Crystal	Space group	System	Method	Remark	Result	measured
PbCdSeTe	R3m	-1.6% uniaxial strain along [0001]	GGA-PBEsol	-	volume 27.5 Å³/atom	-
LN	C2/m	-	mBJ	-	computed band gap 4.44 eV	LiNbO3 (R3c): optical gap 3.78 eV (single crystal, indirect, non-reduced crystal, optical absorption)
Ba2InO6Re	Fm-3m	-	GGA-PBE	-	computed band gap 0.00 eV	-
Ru2GeSi	P21	+0.5% biaxial strain in the (001) plane	rev-vdW-DF2	doubtful: the gap is so narrow that the bands may be crossed or inverted	computed smallest direct gap 0.276 eV	unstrained RuSi0.5Ge0.5 (alloy, P213): band gap 0.2 eV (electrical transport)
Mn2Nb3V3	R3m	-	GGA-PBE	-	volume 14.4 Å³/atom	-
F6HgPt	R-3m	-	GLLB-SC	doubtful	hole mass (harmonic mean over directions) 4.819 m_e	-
BaFe2PAs	I4mm	+3% biaxial strain in the (110) plane	GGA-PBEsol	-	strain normal to the (110) plane -1.542 %	-
Ta2Fe2O6F	Imma	-	r2SCAN meta-GGA	-	largest spin moment on one atom 3.660 μB	-
HfO7TiY2	Cm	-3% biaxial strain in the (010) plane, other dimensions held	SevenNet-l3i5+D3(BJ) (machine-learned potential)	-	energy relative to the unstrained cell 25.92 meV/atom; mean in-plane stress, positive in tension -9.306 GPa	-
FeO5PbTa	C2/c	-	PBE+U	-	volume 14.7 Å³/atom	-
cadmium(II) chloride	-	sheet	HSE06@PBE	-	computed smallest direct gap 5.179 eV	-
AlGaO3	R-3	+1.5% biaxial strain in the (0001) plane, other dimensions held	GGA-PBE	-	mean distance to the nearest neighbour 1.921 Å; shortest distance from O to its first shell of neighbours 1.913 Å; longest distance from O to its first shell of neighbours 2.154 Å	-
ordered Ge0.9Sn0.1	R3m	-	GFN1-xTB (tight binding)	without LO-TO splitting	highest zone-center phonon 248 cm-1	-
tin	Imma	-1.5% biaxial strain in the (001) plane	GGA-PBEsol	-	lattice constant a 5.578 Å; lattice constant b 5.860 Å; lattice constant c 3.190 Å; density 7.562 g/cm³; mean distance to the nearest neighbour 2.967 Å; shortest distance from Sn to its first shell of neighbours 2.967 Å	unstrained Sn (A5, I41/amd): density 7.3 g/cm³ (298 K)
CrN2Zr	P4/mmm	+0.75% biaxial strain in the (001) plane	r2SCAN meta-GGA	-	computed band gap 0.00 eV	-
MnBi2S4	R-3m	-	rev-vdW-DF2	-	density 6.096 g/cm³; mean distance to the nearest neighbour 2.675 Å; lattice constant a 3.918 Å; lattice constant c 36.95 Å; mean distance from the S site to its 3 nearest neighbours 2.668 Å	-
Be3O4Zn	I-42m	+1.5% biaxial strain in the (001) plane	PBE0@PBE	-	computed band gap 7.01 eV	-
C2MoSi	P-4m2	+1% biaxial strain in the (001) plane	GGA-PBE	-	strain normal to the (001) plane -0.908 %	-
Al2IrRh	P4/mmm	-	LAK	-	density of states within about 0.2 eV of the Fermi level 0.280 states/eV per atom; mean Fermi velocity 4.603 10⁵ m/s	-
YZr2Co9	R3m	-	GGA-PBE	-	lattice constant a 4.847 Å; lattice constant c 24.20 Å	-
In2MnO4	Fd-3m	+1.5% biaxial strain in the (001) plane, other dimensions held	PBE+U	-	largest spin moment on one atom 4.718 μB	-
rhombohedral lanthanum manganite	-	-	MACE-MPA-0 (machine-learned potential)	-	volume 12.5 Å³/atom	volume 11.60 Å³/atom (diffraction)
GaIn5P6	Pm	-3% uniaxial strain along [010]	PET-OMat-S+D3(BJ) (machine-learned potential)	-	energy relative to the unstrained cell 6.332 meV/atom; uniaxial stress, positive in tension -2.794 GPa	-
Al2NAs	P3m1	-	PBE+D3(BJ)	doubtful: it relaxed to a cell whose proportions differ from the given one's by over 8%	computed band gap 0.00 eV	-